When Co$_{3}$SeSn$_{2}$Te (R3m) (biaxially strained by -1.5% in the (10$\bar{1}$0) plane) is calculated with GGA-PBEsol, the DOS within ~0.2 eV of E$_{F}$ is 0.636 states/eV per atom, the spin polarization near the Fermi level is 13.76 %, the largest local spin magnetic moment μ$_{spin}$ is 0.239 μ_B, the strain energy is 4.708 meV atom⁻¹ and the average in-plane stress (tensile positive) is -3.053 GPa.
We ran rigid-ion Morse (force field) on rutile GeO$_{2}$ (biaxially strained by +2% in the (001) plane) and found that its volume is 9.7 A^3/atom. Measurements on unstrained GeO2 (P42/mnm) find a volume of 9.26 Å³/atom (diffraction).